| crystal | space group | case | theory | remark | result | observed |
|---|---|---|---|---|---|---|
| La3Cd2Sn2 | Immm | - | MS-PBEl | - | computed electronic band gap 0.0 eV | - |
| Rb2I3BrF2 | I4mm | on the lattice of Cs2I3BrF2 | DFT-r2SCAN | - | computed electronic band gap 1.6 eV | - |
| In4AlPSb4 | R3m | - | HISS | doubtful | computed electronic band gap 0.3 eV | - |
| Cu3AsSeS3 | Aem2 | - | DFT-r2SCAN | - | average DOS within approximately ±0.4 eV of the Fermi level 0.215 states/eV per atom; energy per atom referenced to the Cm atomic arrangement 0.732 meV/atom | - |
| SnVMoS6 | P3m1 | at a pressure of 4 GPa | WC | - | average DOS within approximately ±0.2 eV of the Fermi level 0.309 states/eV per atom; spin polarization ratio near the Fermi energy 24.97 %; maximum local spin moment 0.961 μB | - |
| C18H10S4 | P-1 | - | rVV10 | doubtful: the cell isn't fully relaxed | electron effective mass m* 0.70 mₑ | - |
| CaSn2S3 | P-3m1 | - | DFT-HSE06 | - | K0 59 GPa | - |
| C8H16N2O8S2 | P-1 | at a pressure of 4 GPa | rVV10 | - | volume per atom 8 Å^3/atom | C8H16N2O8S2 (P-1) at ambient pressure: volume = 9.32 Å³/atom (295 K, diffraction) |
| CaLaAgS2Se | Cmcm | keeping the PbLaAgS2Se lattice | evGW@r²SCAN | - | computed electronic band gap 3.5 eV | - |
| Mg3MnO4 | Cmmm | keeping the Mg3CuO4 lattice | DFT-HSE06 | - | computed electronic band gap 3.6 eV | - |
| η2-AlCu | - | +2.25% (001) biaxial strain | DFT-r2SCAN | - | average DOS within approximately ±0.2 eV of the Fermi level 0.198 states/eV per atom; half-trace of the in-plane stress tensor (compression negative) 5.174 GPa | - |
| In4Ga2AlP7 | R3m | uniaxial [1-100] strain of +1% | DFT-PBEsol | - | electron effective mass m* 0.09 mₑ | - |
| HfV2C2 | R-3m | - | DFT-r2SCAN | - | computed electronic band gap 0.0 eV | - |
| ZrNb3WN5 | Imm2 | - | DFT-PBEsol | - | ΔHf -1.1 eV per atom | - |
| CuInSn6 | R-3 | -2.4% uniaxial strain along [1-100] | DFT-r2SCAN | - | volume per atom 26 Å^3/atom | - |
| TiMoSi2C4 | P3m1 | - | DFT-PBEsol | - | density ρ 4.464 g/cm3; mean nearest-neighbour distance 1.926 Å; lattice parameter a 3.153 Å; lattice constant c 21.43 Å; average nearest-neighbor distance at the 4-coordinate Ti site 2.000 Å | - |
| Mg5CuNi2O8 | P4/mmm | - | DFT-r2SCAN | doubtful | average DOS within approximately ±0.4 eV of the Fermi level 0.075 states/eV per atom; spin polarization ratio near the Fermi energy 72.04 %; VRH shear modulus G 114.0 GPa; VRH-averaged elastic modulus E 283.2 GPa; elastic constant C11 318.2 GPa; elastic constant C12 110.2 GPa | - |
| SnZrO3 | Amm2 | - | AM05 | - | reciprocal of the direction-averaged inverse hole effective mass 0.557 mₑ | - |
| Fe7Pt2Pd5 | P4/mmm | - | AM05 | - | average DOS within approximately ±0.4 eV of the Fermi level 0.749 states/eV per atom; spin polarization ratio near the Fermi energy -56.81 %; maximum local spin moment 2.910 μB | - |
| CdLa2MnO6 | R3 | R3 ordering, 57% unlike pairs | mBEEF | doubtful: it includes the strain energy of another functional's geometry | energy per atom referenced to the R-3 atomic arrangement 49.22 meV/atom | - |
| CsAu | Pm-3m | at a pressure of 4 GPa | DFT-PBEsol | - | reciprocal of the direction-averaged inverse hole effective mass 0.061 mₑ | - |
| Sn2N2BrI | Pmm2 | - | HSE06+D3(BJ) | - | computed smallest direct gap 2.105 eV | - |
| RuCo2Ni2Si10 | R3m | -3.6% biaxial strain in the (0001) plane | r²SCAN+rVV10 | - | average DOS within approximately ±0.4 eV of the Fermi level 0.238 states/eV per atom | - |
| LaHg2Cd | Fm-3m | - | BLYP | - | computed electronic band gap 0.0 eV | - |